Computed values

In the lab, CsCl (Pm-3m) at ambient pressure shows a volume of 35.04 Å³/atom (diffraction).
Task: estimate the DFT (PBEsol) result for α-CsCl (Pm3̄m) (at a pressure of 1.5 GPa).
Answer: average volume per atom 32 Å3/atom

Q: What does WC give for perovskite SrBiO₃ (remark: doubtful: it includes the strain energy of another functional's geometry)?
A: The heat of formation is -1.9 eV/atom.

Experiment gives GaInO3 (β-Ga2O3 type, C2/m) a band gap of 3.3 eV (approximate).
Task: estimate the HSE06@PBE result for GaInO₃ (gallium indium oxide) (R32).
Answer: calculated lowest direct band-gap energy E_dir 3.373 eV

Experiment gives Mo0.5W0.5S2 (alloy, P63/mmc) at ambient pressure a smallest direct gap of 1.86 eV (300 K, A exciton transition energy, exciton binding not added).
Task: estimate the DFT-LDA result for WMoS4 (P-6m2) (at 1.5 GPa).
Answer: calculated lowest direct band-gap energy E_dir 1.646 eV

As measured, unstrained GaSb (zincblende, F-43m) has a bulk modulus of 56.3 GPa.
Q: What does optB88-vdW give for GaSb (gallium antimonide) (in the InSb lattice)?
A: The compression modulus is 17 GPa.

In experiments on BiFeO3 (rhombohedrally distorted perovskite, R3c) at ambient pressure, the ordered moment is 4.11 μB (single crystal, for Fe).
Task: estimate the DFT (PBE) result for rhombohedral BiFeO₃ (at a pressure of 2.5 GPa).
Answer: largest atomic spin magnetic moment 3.677 μ_B

Q: What does DFT (PBEsol) give for ZrMo₅N₆ (zirconium molybdenum nitride) (C2/m)?
A: The unit cell dimension a is 14.85 Å, the b is 2.874 Å, the cell parameter along the c axis is 5.684 Å, the theoretical density is 8.966 g/cc, the mean nearest-neighbor separation is 2.148 Å and the conventional-cell β is 90.07 degrees.

Task: estimate the PET-OMat-S (machine-learned potential) result for ordered Ta₀.₅Nb₀.₅Co₃ (P6̄m2) (ε = +1.5% along [112̄0], all other strain components zero).
Answer: strain-induced change in total energy 2.885 meV atom⁻¹ and uniaxial normal stress (compression negative) 5.074 GPa

Q: What does r2SCAN meta-GGA give for Sr₂OF₂ (Cmmm)?
A: The heat of formation is -3.5 eV/atom.

Task: estimate the r2SCAN meta-GGA result for rock-salt LaAs (Fm3̄m) (-1% (001) biaxial strain).
Answer: strain-induced change in total energy 3.444 meV atom⁻¹ and average in-plane stress (tensile positive) -1.869 GPa

Task: estimate the DFT (PBEsol) result for Hf₂ZrSiO₈ (I4̄m2).
Answer: calculated lowest direct band-gap energy E_dir 4.227 eV

Task: estimate the MACE-MPA-0 (machine-learned potential) result for MgB₂TiO₆ (R3̄).
Answer: C44 61.92 GPa

Task: estimate the DFT (PBEsol) result for In5Cl9 (R-3c) (at 6 GPa).
Answer: effective mass of electrons 0.46 m₀

Q: What does DFT (PBEsol) give for BaCaTi₂O₆ (barium calcium titanium oxide) (P4/mmm) (ordered P4/mmm structure with 67% unlike-atom pairs)?
A: The theoretical density is 5.100 g/cc and the mean nearest-neighbor separation is 2.117 Å.

Q: What does DFT (PBE) give for Al3PAs2 (Imm2) (+1% uniaxial strain along [100])?
A: The strain-induced change in total energy is 0.752 meV atom⁻¹ and the uniaxial normal stress (compression negative) is 1.091 GPa.

Task: estimate the PET-OMAD-S (machine-learned potential) result for ordered InP₀.₆As₀.₄ (R3m).
Answer: heat of formation -0.2 eV/atom